Task: estimate the GGA-PBEsol result for CoFe [Pm-3m] (+3% uniaxial strain along [111], other dimensions held).
Answer: mean distance to the nearest neighbour 2.431 Å, shortest distance from Co to its first shell of neighbours 2.431 Å and longest distance from Co to its first shell of neighbours 2.495 Å

Q: What does AM05 give for Pt$_3$NiGe$_2$Si$_2$ [No. 6] (remark: doubtful: it includes the strain energy of another functional's geometry)?
A: The formation energy is -0.58 eV per atom.

Q: What does SevenNet-0 (machine-learned potential) give for La$_4$O$_4$SSe [No. 10]?
A: The formation energy is -3.17 eV per atom.

Q: What does SevenNet-0 (machine-learned potential) give for ZrSiO4 [P63mc] (+3% biaxial strain in the (0001) plane)?
A: The energy relative to the unstrained cell is 15.89 meV/atom and the mean in-plane stress, positive in tension is 3.675 GPa.

Task: estimate the GGA-PBEsol result for ScGaAlN3 [P3m1].
Answer: formation energy -1.15 eV per atom

Q: What does GGA-PBE give for NbTi3O8 [C222]?
A: The density is 4.163 g/cm³, the mean distance to the nearest neighbour is 1.970 Å, the lattice constant a is 5.464 Å, the lattice constant b is 9.736 Å, the lattice constant c is 5.466 Å and the mean distance from the Nb site to its 6 nearest neighbours is 1.996 Å.

Task: estimate the PET-MAD-S 1.6 (machine-learned potential) result for In$_5$N$_4$As [No. 44].
Answer: lowest optical phonon at the zone centre (negative if imaginary) 61.75 cm⁻¹

Q: What does r2SCAN+rVV10 give for Hf$_2$NbCN$_2$ [No. 71] (remark: doubtful: it includes the strain energy of another functional's geometry)?
A: The formation energy is -1.58 eV per atom.

Task: estimate the LDA result for hexagonal MoTe$_2$.
Answer: elastic constant C33 58.50 GPa, elastic constant C44 26.26 GPa and Poisson's ratio (Hill average) 0.194
When it is measured, the C33 is 54 GPa (Raman interlayer breathing mode frequencies) and the C44 is 25 GPa (Raman interlayer shear mode frequencies).

Q: What does GGA-PBE give for HfWS5 [I4mm] (at 1 GPa)?
A: The volume is 34.3 Å³ per atom.

Q: What does GGA-PBE give for Cu$_2$PbSnSe$_4$ [No. 82] (on the lattice of Cu2PbGeSe4)?
A: The mean distance to the nearest neighbour is 2.501 Å and the mean distance from the Sn site to its 4 nearest neighbours is 2.606 Å.

Q: What does r²SCAN give for ThSi [No. 194] (-3% uniaxial strain along [0001]) (remark: without LO-TO splitting)?
A: The highest zone-center phonon is 266 cm⁻¹.

Q: What does WC give for CrNbCSi [R3m]?
A: The density of states within about 0.2 eV of the Fermi level is 0.946 states/eV per atom, the mean Fermi velocity is 2.579 10⁵ m/s, the spin polarisation near the Fermi level is -7.24 % and the largest spin moment on one atom is 0.199 μB.

Q: What does GGA-PBEsol give for TaW$_2$Mo$_2$C$_5$ [No. 156] (at 1.5 GPa)?
A: The density of states within about 0.2 eV of the Fermi level is 0.289 states/eV per atom.

Task: estimate the r²SCAN result for Sc$_2$InN$_3$ [No. 164] (+2% biaxial strain in the (10-10) plane, other dimensions held) (remark: doubtful).
Answer: electron effective mass 0.57 electron masses

Task: estimate the GGA-PBEsol result for Y$_2$AlSi$_2$ [No. 71].
Answer: volume 19.8 Å³ per atom
In experiments on Y2AlSi2 (Immm), the volume is 20.17 Å³/atom (diffraction).

Task: estimate the LDA result for ZrO$_2$ [No. 137] (+0.8% uniaxial strain along [100]).
Answer: calculated band gap 3.92 eV
Experiment gives unstrained ZrO2 (tetragonal, P42/nmc) a band gap of 5.8 eV.

Task: estimate the GGA-PBEsol result for cristobalite-like BPO$_4$ (+1.6% biaxial strain in the (001) plane).
Answer: lowest optical phonon at the zone centre (negative if imaginary) 214.1 cm⁻¹, mean electronic relative permittivity 2.603, long-wavelength refractive index (mean over directions) 1.613 and birefringence (extraordinary less ordinary index) -0.001
Experimentally, unstrained BPO4 (I-4) has a size of the birefringence of 0.0056 (at 589 nm). Experimentally, unstrained BPO4 (high-cristobalite type, I-4) has a refractive index of 1.597 (at 589 nm, mean index). Experimentally, unstrained BPO4 (tetragonal I-4) has an electronic permittivity of 2.7 (single crystal, in the basal plane, 300 K, FTIR reflectivity).

Q: What does GGA-PBEsol give for Rb2MnHgF6 [Fm-3m]?
A: The largest spin moment on one atom is 4.173 μB.

Q: What does GGA-PBE give for wurtzite ZnTe [No. 186]?
A: The lowest optical phonon at the zone centre (negative if imaginary) is 42.95 cm⁻¹.

Task: estimate the GGA-PBEsol result for wurtzite AlP [No. 186] (-2% uniaxial strain along [1-100]).
Answer: lowest optical phonon at the zone centre (negative if imaginary) 96.84 cm⁻¹, mean electronic relative permittivity 8.403 and long-wavelength refractive index (mean over directions) 2.899
Experimentally, unstrained AlP (zinc-blende, F-43m) has an electronic permittivity of 7.5. Experimentally, unstrained AlP (zincblende, F-43m) has a refractive index of 3 (300 K).

Task: estimate the GLLB-SC result for Na2Li2OSe [R3m] (at 6 GPa).
Answer: calculated band gap 4.42 eV

Q: What does PBE+D3(BJ) give for ReSSe [No. 187] (remark: without LO-TO splitting)?
A: The highest zone-center phonon is 343 cm⁻¹.

Q: What does PET-MAD-S 1.6 (machine-learned potential) give for SnSi$_2$O$_6$ [No. 5] (+1.5% uniaxial strain along [100]) (remark: without LO-TO splitting)?
A: The highest zone-center phonon is 1064 cm⁻¹.

Q: What does GFN1-xTB (tight binding) give for SiGe [No. 194]?
A: The bulk modulus is 105 GPa.

Task: estimate the PET-OMat-S (machine-learned potential) result for PdNi$_3$ [No. 65].
Answer: shear modulus (Hill average) 81.20 GPa and Young's modulus (Hill average) 213.1 GPa

Q: What does PBE+D3(BJ) give for berndtite (SnS$_2$) [No. 164] (+3% biaxial strain in the (0001) plane)?
A: The lowest optical phonon at the zone centre (negative if imaginary) is 188.3 cm⁻¹.

Q: What does RPBE give for rhombohedral Sb [No. 166]?
A: The volume is 33.3 Å³ per atom.
In experiments on it, the volume is 30.21 Å³/atom (299 K, diffraction).

Q: What does LAK give for InAl$_3$N$_3$As [No. 156] (+3% biaxial strain in the (0001) plane)?
A: The density of states within about 0.2 eV of the Fermi level is 0.087 states/eV per atom.

Q: What does GGA-PBEsol give for CsCl-type TiCu (started as CsCl type) (remark: doubtful: it includes the strain energy of another functional's geometry)?
A: The formation energy is -0.02 eV per atom.
In experiments on TiCu (P4/nmm), the formation enthalpy is -22.2 kJ/mol (powder, calorimetry).

Task: estimate the PBEsol+D3 result for CdZnS$_2$ [No. 160].
Answer: calculated band gap 1.12 eV

Q: What does LDA give for Hg2SeS [P-4m2]?
A: The volume is 26.5 Å³ per atom.